Al4NP2As [Pmm2], ε_[001] = -1%, uniaxial by PBEsol (remark: doubtful) → direction-averaged optical dielectric constant 9.206, orientationally averaged refractive index in the long-wavelength limit 3.034
reidite (ZrSiO4) [I41/a], at 15 GPa by LAK → average volume per atom 10 Å³ per atom [experiment: ZrSiO4 (I41/a) at ambient pressure: volume = 9.81 Å³/atom (diffraction)]